B3LYP-D4/C-PCM with no outer waters gives [Ru(C₂H₇NO)(H₂O)₄]³⁺ dissolved in water (octahedral, doublet, ligand bound by 1 alcohol OH and 1 amine N, protonated at coordinated alcohol O; ligand, in any protonation state: ethanolamine) a highest vibrational wavenumber in the harmonic approximation of 3792 cm-1.

rev-vdW-DF2 predicts that an ordered monolayer of the phosphonic acid C2H7O3P (R-PO(OH)2 → RPO3H* + ½ H2, R = ethyl) on pristine (110) facet of Mo (4.09 molecules per nm², 2 per cell) (remark: this kind of calculation missed its lab check; such changes were mostly too negative) has a work function shift relative to the uncoated surface of -2.60 eV.

HSE06 on r2SCAN geometries predicts that an O atom (bonded to 2 In, 1 Ga and 1 Zn; 3.29 Å from the defect) at interstitial H (charge +1; as a hydroxyl; nearest metals Zn at 2.4 Å, Ga at 2.5 Å, In at 2.7 Å, Zn at 2.8 Å and Ga at 3.1 Å) in a-InGaZnO (In:Ga:Zn = 2:1:1) (remark: such values missed their lab check; a learned potential made the glass) has a ¹⁷O quadrupolar coupling constant C_Q of 2.55 MHz.

optB88-vdW//rev-vdW-DF2 predicts that the reaction MoF5* + SiCl3* → MoF4* + SiCl3F* on Si-terminated hexagonal MoSi2(10-11) (remark: the same calculation in rev-vdW-DF2 missed its lab check; the surface itself rearranges; further bonds break past the saddle) has an E_a relative to separately adsorbed reactants of 1.46 eV.

optB88-vdW//rev-vdW-DF2 predicts that W(CH3)Br adsorbed on W(110) (remark: the same calculation in rev-vdW-DF2 missed its lab check) has a formation energy relative to W(s), HBr(g), CH₄(g) and H₂(g) of -1.23 eV.

binary-encounter-Bethe (BEB) theory on Hartree-Fock orbitals with an ωB97M-V threshold gives gaseous WO2I (name: iododioxotungsten) (remark: not checked against measurements; Hartree-Fock's electronic state may differ from DFT's) a σ_ion (total, electron impact, 70 eV) of 10.8 Å², a σ_ion (total, electron impact, 100 eV) of 10.6 Å², a σ_ion (total, electron impact, 200 eV) of 8.53 Å², a σ_ion (total, electron impact, 500 eV) of 5.11 Å² and a σ_ion (total, electron impact, 1000 eV) of 3.12 Å².

r2SCAN+rVV10//rev-vdW-DF2 gives the reaction RuH(PF3)2* → Ru(PF3)2* + H* on Ru(0001) (remark: this method puts whole depositions too far uphill; a bond is so stretched that an adsorbate may be little more than its pieces; a ligand is bound by another atom than usual) a reaction energy with each species adsorbed separately of -0.15 eV.

ωB97M-V/SMD//B3LYP-D4 with no outer waters predicts that the hydrated C₂H₃O₂S⁻ ion in solution (singlet, protonated at thiol S; ligand, in any protonation state: thioglycolate) has an E_HOMO of -8.897 eV, a LUMO level (possibly a diffuse orbital) of 0.992 eV, a continuum-model energy of solvation of -280.7 kJ/mol and a dipole moment about the center of mass of 8.88 D.

PBEsol + Landauer transport gives the (113) twin boundary in C54 TiSi2 (with a the shortest axis and c the longest) (remark: the same calculation in r2SCAN missed its lab check on pure metals' clean boundaries) a resistance–area product (RA) of 1.65 fΩ m², an average reflection probability R of 49.7 % and a Landauer G/A of 0.3013 ×10¹⁵ S/m².

scalar-relativistic r2SCAN gives a neutral Te atom interacting with a neutral Ir atom in vacuum (lowest electronic state found) an energy of the HOMO with the atoms 0.9 Å apart of -4.86 eV, an energy of the HOMO with the atoms 1 Å apart of -5.19 eV, an energy of the HOMO with the atoms 1.1 Å apart of -4.98 eV, an energy of the HOMO with the atoms 1.2 Å apart of -4.63 eV, an energy of the HOMO with the atoms 1.3 Å apart of -5.11 eV and an energy of the HOMO with the atoms 1.4 Å apart of -4.57 eV.

PBE0-D3(BJ) gives gaseous SnCl3(NH2) a total dipole moment of 2.46 D, an E_HOMO of -8.63 eV, a calculated HOMO/LUMO gap, ΔE_H-L of 6.19 eV, a zero point energy of 76.0 kJ/mol, a S⦵(298 K) of 393 J/(mol K) and a harmonic ν̃ of the most intense IR band of 560 cm-1.

PBEsol on HSE06 geometries gives Al_Hf in ferroelectric orthorhombic hafnium(IV) oxide (charge 0, spin 1/2, about C1 symmetry, nucleus: Hf with 7 O at 2.01 to 2.44 Å, 2.44 Å from the atom with the most spin) (remark: a lower, rearranged state exists; the electron may be partly the host's own) a spin-up minus spin-down electron count in the atom's Voronoi cell of -0.006 electrons.

r2SCAN+rVV10 gives the reaction [C5H9O2]* + HfCp(NMe2)3 → NMe2* + [C5H9O2]Hf(C5H5)(NMe2)2 (HfCp(NMe2)3 = (cyclopentadienyl)tris(dimethylamido)hafnium) at a full inhibitor layer of pivalic acid (bound by tBuCOOH + OH* → C5H9O2* + H2O; 2.8 per nm²), less one molecule per cell, on amorphous SiO2 with 4.1 OH per nm² (1.45 nm² cell) (remark: not checked against measurements; one patch of a glass that a learned potential made; the slab has a lower form) an energy change of reaction from isolated reactants to adsorbed products of -1.63 eV and a reaction energy from the separated reactants to the separated products of -0.59 eV.

r2SCAN+rVV10 gives H2O adsorbed on a full inhibitor layer of ethanol (bound by EtOH + OH* → C2H5O* + H2O; 5.4 per nm²) on a-Al₂O₃ with a surface OH coverage of 7.2 per nm² (1.11 nm² cell) (remark: this method missed its lab check on layers' densities and losses; one patch of a glass that a learned potential made; the reference surface relaxed to a lower form; the slab has a lower form) an adsorption energy for molecular (undissociated) adsorption, negative if favorable of -0.86 eV.

RPBE//rev-vdW-DF2 gives the reaction Rh(MeCp)(chd)(g) + 24 H2O(g) → Rh(s) + 12 CO2(g) + 63/2 H2(g) (chd: 1,3-cyclohexadiene) (remark: this method missed its lab check, putting depositions too far uphill) a reaction energy (electronic) of 9.64 eV, a reaction Gibbs energy at 200 °C with all gaseous species at partial pressures of 1 bar of -5.30 eV, a reaction Gibbs energy at 300 °C with all gaseous species at partial pressures of 1 bar of -7.26 eV and a reaction Gibbs energy at 400 °C with all gaseous species at partial pressures of 1 bar of -9.31 eV.

LAK with a full core hole on r2SCAN geometries predicts that an O atom (of a hydroxyl; neighbours In at 2.23 Å (which has 6 O), In at 2.28 Å (6 O), In at 2.38 Å (6 O), In at 2.58 Å (6 O); H at 0.970 Å; 0.97 Å from the defect) at interstitial H (charge +1; as a hydroxyl; nearest metals In at 2.5 Å, In at 2.5 Å, In at 2.6 Å, In at 2.7 Å and In at 2.8 Å) in am-In₂O₃ (remark: such values missed their lab check; a learned potential made the glass) has an O K-edge XAS onset shift vs. the same atom in the defect-free structure of 2.35 eV and an E_centroid(with defect) − E_centroid(without defect) for the same atom's O K-edge absorption of 1.11 eV.

TASK on r2SCAN geometries gives zinc-doped P6₃mc GaN with 1.39% substitution on the gallium sublattice (6.1×10²⁰ dopant atoms/cm³) (periodic array of neutral dopants, at the undoped r2SCAN lattice, no spin-orbit coupling) (remark: not checked against measurements) a number of free holes per dopant atom of 1.

r2SCAN-D4//ωB97X-D3(BJ) predicts that the gas-phase dissociative electron attachment e⁻ + SnMe3(SiMe3) → SnMe3 + SiMe3⁻ (remark: not checked against measurements) has a reaction threshold energy from thermochemistry at 0 K of 2.01 eV.

RPBE on rescaled r2SCAN geometries predicts that a suspended 1.24 nm diameter [110]-oriented nanowire of tantalum monophosphide [I4₁md, #109] (36 atoms per repeat, as Ta18P18) (remark: not checked against measurements; partly reconstructed from the ideal cut) has a formation energy per atom relative to the parent bulk crystal at 0 K of 0.542 eV per atom and an excess energy normalized by the nominal surface area at 0 K of 1.68 J/m^2.

r2SCAN+rVV10 on rescaled r2SCAN geometries gives Cl trapped at a vacancy of Zr in ZrN [Fm-3m] (Cl next to 6 N and 4 Zr, including the vacancy's formation, Cl taken from HCl with release of H2, removed Zr referred to the pure element) (remark: not checked against measurements) a solution energy without ZPE correction of 6.40 eV and a zero-point-corrected dissolution energy (zero-point term from r²SCAN) of 6.41 eV.

PBEsol (partly with r2SCAN force constants) + T-matrix and Boltzmann transport predicts that Feᵢ in diamond cubic elemental silicon (neutral, 2 unpaired electrons, 1e20 defects/cm³) (remark: the same calculation in r2SCAN missed its lab check; leaves out scattering by the defect's spin or reorientation; from a small supercell, whose images affect the defect strongly) has a relative decrease in lattice thermal conductivity κ_L at 300 K of 41 % and an added lattice thermal resistivity Δ(1/κ_L) at 300 K of 5.2 m K/kW.

DFT (PBEsol) gives P42/nmc HfO₂ containing 3.12 cation% Al, 3.12 cation% Gd and compensating vacancies on 1.56% of O sites (stress-free, one quasi-random Hf30AlGdO63 cell) (remark: not checked against measurements; the tetragonal cell is distorted, and is tetragonal only on average) a minimum pseudocubic lattice parameter of 5.063 Å, an intermediate pseudocubic lattice constant of 5.071 Å and a length of the longest pseudocubic cell edge of 5.179 Å.

r2SCAN meta-GGA gives La2RhIn8 [P4/mmm] a unit cell dimension a of 4.725 Å and a lattice parameter c of 12.428 Å. In the lab, La2RhIn8 (P4/mmm) shows a = 4.691, c = 12.3 Å (powder X-ray diffraction of In-flux-grown crystals).

DFT-LDA predicts that wurtzite Ga0.75Sc0.25N with La on 2.08% of the cation sites (stress-free, one quasi-random Ga35Sc12LaN48 cell, lowest unconstrained path found for polarization reversal in 48 formula units) (remark: not checked against measurements) has an energy barrier for polarization reversal of 94.8 meV per formula unit.

r2SCAN+rVV10 gives strontium-doped HfO₂, antipolar orthorhombic phase (Pbca), 9.38% of cation sites doped, 4.69% of oxygen sites vacant as compensation (stress-free, one quasi-random Hf29Sr3O61 cell) a mean q_B(Sr) of 1.60 e, a mean q_B(Hf) of 2.71 e and a mean q_B(O) of -1.37 e.

rev-vdW-DF2 predicts that Ta(CH₃)₂ surface species on a TaSi₂(10-12) slab with silicon termination has a net atoms-in-molecules (AIM) charge of the adsorbate of 0.41 e, a work function change upon adsorption at one adsorbate per 1.53 nm² of -0.33 eV and a largest harmonic frequency of the adsorbed species of 2997 cm-1.

rev-vdW-DF2 on r2SCAN+rVV10 geometries predicts that the reaction Si-O + H2 → Si-H + H-O of one molecule with one Si-O bond in Si₂N₂O in non-crystalline form (at one 1.68 Å bond picked for a low product, with the attacked Si bonded to 3 O and 1 N, and the leaving O to 2 Si at an angle of 89° to the bond) (remark: barely checked against measurements; a learned potential made the glass; probably about 0.2 eV too low, to judge by coupled cluster on molecules) has a TS energy (relative to the isolated molecule and bare glass) of 2.33 eV and an activation energy relative to the molecule's lowest-energy state next to the bond of 1.99 eV.

HSE06 on r2SCAN geometries predicts that a Ga atom (bonded to 4 O; 3.21 Å from the defect) at interstitial H (charge -1; as a hydroxyl; nearest metals Zn at 2.5 Å, In at 2.5 Å, In at 2.7 Å, Zn at 2.7 Å and Zn at 2.8 Å) in amorphous InGaZnO4 (cooled at 270 K/ps) (remark: such values missed their lab check; a learned potential made the glass; the structure isn't a minimum in HSE06; it may ionize in a larger cell; metals trap two of the electrons, and in HSE06 such forms are almost never as stable as charge +1; includes a lasting rearrangement of the glass) has a nuclear quadrupole coupling constant C_Q of ⁷¹Ga of 20.3 MHz.

BEEF-vdW on rescaled rev-vdW-DF2 geometries predicts that Ge-substituted CoSi₂(111) (Si-terminated, one Si → Ge, site depth 6.1 Å) (remark: the same calculation in rev-vdW-DF2 missed its lab check on pure metals; the thin clean slab is slightly more stable with its upper planes slid) has a substitution energy of Ge for Si relative to bulk Ge and bulk Si of 0.75 eV.

ωB97M-V//PBE0-D3(BJ) gives the gas-phase reaction GeMe3(NEtMe) → GeMe2(NEtMe) + Me a bond dissociation enthalpy at 298 K of 322.4 kJ/mol, a Gibbs free energy change of the reaction at 298 K and 1 bar of 274 kJ/mol, a Gibbs free energy change of the reaction at 500 K and 1 bar of 240 kJ/mol and a Gibbs free energy change of the reaction at 700 K and 1 bar of 207 kJ/mol.

DD-RSH-CAM gives N_Se in cristobalite-like germanium(IV) selenide [I-42d, #122] (remark: a lower state may be missing; this method missed its lab check) an acceptor ionization energy (−/0) of 0.90 eV and a (−/0) CTL below the CBM of 1.98 eV.

BEEF-vdW on rescaled rev-vdW-DF2 geometries gives C_Al in the surface plane of γ-TiAl(110) (Al termination) (indices of the four-atom cell, C relaxes off the site) (remark: the same calculation in rev-vdW-DF2 missed its lab check on pure metals) a reaction energy for C substitution on the Al site, consuming CH₄(g) and producing 2 H₂(g) and Al(s) of 2.40 eV and a segregation energy ΔE_seg referenced to a like site 5.5 Å beneath the surface (negative values favour this site) of -0.94 eV.